hexagonal C2HfSi [P63mc, no. 186] / SevenNet-l3i5+D3(BJ) (machine-learned potential) / V/N 13.3 Å3/atom
ScAlO3 perovskite [Pnma], -1.5% biaxial strain in the (010) plane / PET-OMat-S (machine-learned potential) / V/N 9.4 Å3/atom [experiment: unstrained ScAlO3 (Pnma): volume 9.30 Å³/atom (293 K, diffraction)]